Simulation summary

We ran MEAM (force field) on TiN ((110) plane strained biaxially by +2%) and found that its lowest q = 0 optical phonon frequency ν_opt (minus sign if imaginary) is 484.8 1/cm.
We ran DFT (PBE) on Li2Ca2SbAs (space group Pmm2) (under uniaxial strain of +2.4% in the [100] direction, other dimensions fixed) and found that its computed E_gap is 0.00 eV.
We ran Tersoff (force field) on Ge3Si (space group P3m1) (-4.5% biaxial strain in the (0001) plane) and found that its energy relative to the unstrained structure is 56.85 meV/atom and its average in-plane stress (σxx + σyy)/2 (tensile > 0) is -9.783 GPa.
When Co3Ni2Si10 (space group Immm) ((001) plane strained biaxially by -3%) is calculated with DFT (PBEsol), the density of states N(E) averaged over approximately EF ± 0.4 eV is 0.204 states/eV per atom and the average in-plane stress (σxx + σyy)/2 (tensile > 0) is -12.18 GPa.
We ran LAK on FePtPdNi (space group Pmmm) and found that its net spin moment is 1.26 μ_B/atom.
We ran DFT (PBEsol) on ordered Sn0.5Ge0.5N (space group I-42d) (pressurized to 4 GPa) and found that its density of states N(E) averaged over approximately EF ± 0.2 eV is 0.023 states/eV per atom.
We ran MACE-MPA-0 (machine-learned potential) on CdZnSiGeO6 (space group R3) and found that its formation energy from the elements is -1.91 eV atom⁻¹.
When zinc-blende CdS is calculated with PET-OMAD-S (machine-learned potential), the V/N is 24.7 Å^3/atom. When CdS (F-43m) is measured, the volume is 24.81 Å³/atom (diffraction).
When TaPt3S2Se6 (space group Pm) ((010) plane strained biaxially by -1%) is calculated with PBE+D3(BJ), the lattice constant a is 8.147 angstrom, the cell length b is 3.630 angstrom, the c-axis lattice parameter is 8.178 angstrom, the density ρ is 9.040 g cm⁻³, the average nearest-neighbor distance is 2.457 angstrom and the distance from selenium to the closest atom in its first coordination shell is 2.474 angstrom.
When GePbCSn (space group Pmm2) is calculated with DFT (PBE), the formation energy from the elements is 0.79 eV atom⁻¹.
We ran revPBE on Li2CdPb (space group Fm-3m) and found that its density of states N(E) averaged over approximately EF ± 0.2 eV is 0.354 states/eV per atom and its mean magnitude of the group velocity on the Fermi surface is 10.36 10⁵ m/s.
We ran SevenNet-l3i5 (machine-learned potential) on CdGa2S2Se2 (space group C2) and found that its V/N is 25.4 Å^3/atom.